Calculated properties

compound	space group	system	expt.	theory	remark	magnetic moment per atom [μB/atom]
Mn3Rh	#221	(001) plane strained biaxially by +0.75%	-	LDA (VWN)	-	0.00
rhombohedral bismuth ferrite	#161	[0001] axis strained uniaxially by -0.5%	BiFeO3 (perovskite): saturation moment per atom 0.01 μB (in a saturating field, 5 K, weak ferromagnetism of canted antiferromagnet, epitaxial film, SQUID magnetometry)	PBEsol+SOC	-	0.00
Mn3Pb	#194	-	-	PBEsol+SOC	-	1.20
CrRu2Ga	#225	lattice fixed to that of CrMn2Ga	-	AM05	-	0.24
Mn3Ni2	#71	-	-	PBEsol+SOC	doubtful	0.00
Cu2SiO4	I-42d	+1.6% biaxial strain in the (001) plane, other dimensions held	-	PBEsol	doubtful: two programs disagree under PBEsol	0.18
MnFe2Rh	#139	-	-	r2SCAN	doubtful: it relaxed to a cell whose proportions differ from the given one's by over 8%	2.52
CuCoP	#129	-	-	LDA	-	0.00
YMn2Ga2	#139	-	-	HSE06	not the ground state	1.63
Mn3Co4Ge	#139	under biaxial strain of +1.6% in the (100) plane, other dimensions fixed	-	PBEsol	-	1.62
NiSnF6	R-3	at 10 GPa	-	r2SCAN+rVV10	-	0.25
D03 Fe3Ge	-	[111] axis strained uniaxially by -2.4%	unstrained Fe3Ge (Fm-3m): saturation moment per atom 1.323 μB (saturation magnetisation)	PBEsol+SOC	-	1.38